{"formula": "LaPtBi", "sg": "P63mc", "xc": "GGA-PBEsol", "lowest optical phonon at the zone centre (negative if imaginary) [cm⁻¹]": 44.53}
{"formula": "Ti10ZnSb5", "sg": "C2", "case": "neutral titanium-on-antimony antisite defect (next to 10 Ti), periodic cell with 32 atoms", "xc": "MGGAC", "remark": "doubtful: the average over energy may be far from the value at the Fermi level itself, and can even change the other way", "density of states within about 0.4 eV of the Fermi level [states/eV per atom]": 0.835}
{"formula": "wurtzite LiBr", "xc": "DFT-LDA", "theoretical smallest direct gap [eV]": 4.589, "observed": "LiBr (NaCl structure, Fm-3m): band gap = 7.95 eV"}
{"formula": "MnFePtNi", "sg": "Imm2", "case": "neutral nickel-on-manganese antisite defect, periodic cell with 32 atoms", "xc": "OFR2", "density of states within about 0.4 eV of the Fermi level [states/eV per atom]": 1.138, "spin polarisation near the Fermi level [%]": -1.45, "net spin moment of the cell [μB]": 4.678, "largest spin moment on one atom [μB]": 3.171}
{"formula": "ordered Ge1.5Si5.5C", "sg": "P1", "case": "neutral missing silicon atom (site 6 of 11), 32 atoms per supercell, pure elements as reference", "xc": "GGA-PBEsol", "remark": "doubtful: it relaxed to a cell whose proportions differ from the given one's by over 8%", "formation energy [eV]": 1.27}
{"formula": "KPrS2", "sg": "R-3m", "xc": "SevenNet-0 (machine-learned potential)", "volume [Å³ per atom]": 28.7, "observed": "volume = 27.77 Å³/atom (302 K, diffraction)"}
{"formula": "Ti4C2GeSn", "sg": "P-6m2", "case": "magnesium replacing tin, substituted fraction x = 1/4", "xc": "r2SCAN meta-GGA", "density of states within about 0.4 eV of the Fermi level [states/eV per atom]": 0.393}
{"formula": "Rb2PdCl3I", "sg": "Amm2", "case": "neutral missing rubidium atom, periodic cell with 28 atoms", "xc": "r2SCAN meta-GGA", "mean outward shift of the defect site's first shell of neighbours [Å]": 0.101, "largest shift of a host atom [Å]": 0.458}
{"formula": "ordered Ti2Ge0.5Si0.5", "sg": "P4/mcc", "xc": "MACE-MPA-0 (machine-learned potential)", "bulk modulus [GPa]": 150}
{"formula": "Rb4HfTe4", "sg": "I-42m", "case": "phosphorus replacing tellurium, substituted fraction x = 1/16", "xc": "r2SCAN meta-GGA", "substitution energy [eV]": 2.31}
{"formula": "chalcopyrite ZnGeAs2", "xc": "RS-DDH", "theoretical widest gap near the Fermi level [eV]": 0.707, "theoretical gap between filled and empty levels [eV]": 0.707, "observed": "band gap = 1.15 eV (chalcopyrite, at Γ)"}
{"formula": "BaMgAg", "sg": "I4/mmm", "xc": "GGA-PBEsol", "bulk modulus [GPa]": 25}